DFT results

Formula	Space group	System	Functional	Remark	Result	measured
Rb2CoO3	No. 64	-	DFT-PBEsol	not the ground state	cell length a 5.737 angstrom; unit-cell parameter b 11.68 angstrom; c-axis lattice parameter 12.98 angstrom; D_calc 4.246 g/cm3; nearest-neighbor distance averaged over all atoms 2.101 angstrom; shortest nearest-neighbor distance 1.710 angstrom	a = 5.87, c = 13.19 Å (single crystal, single-crystal diffraction, on the paper's own axes)
Nb3W	No. 166	-	DFT (r2SCAN)	-	cell length a 9.219 angstrom; c-axis lattice parameter 2.829 angstrom	-
ordered Zr0.5Ti0.5Si2(110) surface	No. 51	7.6 Å film	DFT (r2SCAN)	-	nearest-neighbor distance averaged over all atoms 2.474 angstrom; separation of the film's two opposite outermost atomic planes 6.755 angstrom; shortest nearest-neighbor distance 2.319 angstrom	-
AgHS	No. 40	P replacing S (P_S), 1 in 8	DFT (LDA)	-	computed largest spacing between adjacent energy levels near the Fermi level 0.461 eV; computed occupied-unoccupied gap 0.000 eV	-
TiTa4Mo5	No. 123	-	hybrid DFT (HSE06)	-	density of states within about 0.2 eV of the Fermi energy 0.793 states/eV per atom	-
Rb4KNaSb2	No. 187	Sn replacing Sb (Sn_Sb) (next to 3 K and 8 Rb), 1 in 8	MS0	-	total spin magnetic moment of the cell 1.003 μB; maximum atom-resolved spin moment 0.307 μB	-
Mg2Cd4SeTe5	No. 25	neutral vacant Mg site (Va_Mg) (site 1 of 2), 24-atom cell	DFT (r2SCAN)	-	total spin magnetic moment of the cell 1.96 μB; maximum atom-resolved spin moment 0.268 μB	-
Rh4Ni(001) surface	No. 71	13.2 Å film	DFT (r2SCAN)	-	work function Φ 4.79 eV	-
Li3As(0001) surface	No. 194	11.7 Å film	G0W0+BSE	-	ground-state direct-exciton binding energy 0.464 eV; EX (lowest bright state) 2.165 eV	-
Ag2ZnCl4	No. 82	-	PET-OMat-S (machine-learned potential)	-	shear modulus (VRH average) 3.99 GPa; E_Hill 10.64 GPa; elastic tensor component C11 16.37 GPa; elastic tensor component C12 12.43 GPa; elastic tensor component C13 7.54 GPa; elastic tensor component C33 11.82 GPa	-
Ru2Ag3Cu3	No. 12	-	HSE12	-	density of states within about 0.4 eV of the Fermi energy 0.474 states/eV per atom	-
WMoIrAg(001) surface	No. 51	9.8 Å film	DFT (r2SCAN)	-	nearest-neighbor distance averaged over all atoms 2.689 angstrom; separation of the film's two opposite outermost atomic planes 7.845 angstrom; shortest nearest-neighbor distance 2.663 angstrom	-